Computed values

GW (G₀W₀@PBE) gives sellaite (F2Mg) ((001) in-plane biaxial strain of -3%) a computed energy gap of 11.7 eV. In experiments on unstrained F2Mg (P42/mnm), the band gap is 12.2 eV.
hybrid DFT (HSE06) predicts that Co2ZrSi2 (cobalt zirconium silicide) (No. 139) ((100) in-plane biaxial strain of -1.5%) has a computed energy gap of 0.0 eV.
MS1 gives Ti3Ta3Si4 (titanium tantalum silicide) (No. 38) a computed energy gap of 0.0 eV.
r²SCAN+SOC gives Sc6CSb (R-3) (on the lattice of Ti6CSb) a N(E) within ~0.2 eV of EF of 0.835 states/eV per atom.
revTPSS predicts that Fe2Al intermetallic (No. 164) has a total magnetic moment per atom of 1.5 μB/atom.
MS-B86bl gives Al4N2PAs (Cm) (remark: doubtful: it includes the strain energy of another functional's geometry) a formation energy of -0.6 eV/atom.
WC predicts that AsCaLi2P (No. 42) (Fmm2-type ordering) (remark: doubtful: it includes the strain energy of another functional's geometry) has a formation energy of -0.9 eV/atom.
DFT (r2SCAN) predicts that ordered CaAl0.5Ga0.5N (No. 51) (remark: doubtful) has a N(E) within ~0.4 eV of EF of 0.159 states/eV per atom.
HISS gives B1 CNb a V/N of 11 Å³/atom. Experiment gives it a volume of 11.16 Å³/atom (diffraction).
DFT (PBEsol) predicts that BaPb2Te3 (barium lead telluride) (No. 164) ((0001) in-plane biaxial strain of +1%) has a computed Eg^dir of 1.119 eV.
hybrid DFT (HSE06) gives Zr2MoGe2 (zirconium molybdenum germanide) (No. 127) (same cell size and shape as Ti2MoGe2) a stiffness matrix element C33 of 420.4 GPa, a stiffness matrix element C44 of 208.4 GPa, an isotropic Poisson ratio (VRH) of 0.269, a polycrystalline P-wave velocity of 7.365 km s⁻¹, a transverse acoustic velocity vT in polycrystalline form of 4.139 km s⁻¹ and a θD from the mean sound velocity of 551.5 K.
DFT (PBEsol) gives anti-CdCl2-type Cs2O (No. 166) ((0001) in-plane biaxial strain of +1.5%) a cell parameter a of 4.187 Å, a crystal density of 4.532 g/cm3, a mean NN distance of 2.837 Å, a shortest O–X distance (X in the first shell) of 2.837 Å and a maximum distance from O to its first-shell neighbors of 2.837 Å. In the lab, unstrained Cs2O (C19 (CdCl2 type), R-3m) shows a = 4.28 Å. In the lab, unstrained Cs2O (R-3m) shows a density of 4.65 g/cm³.
DFT (LDA) gives C6H4F4Br2P2 (No. 2) a V/N of 14 Å³/atom.
DFT (r2SCAN) predicts that Y4Zn3Ga (R-3m) (at 2 GPa) has a V/N of 22 Å³/atom.
DFT (r2SCAN) predicts that PtPd2Sn intermetallic (No. 123) has a N(E) within ~0.4 eV of EF of 0.335 states/eV per atom.
DFT (r2SCAN) gives chalcopyrite BeN2Si a formation energy of -1.4 eV/atom.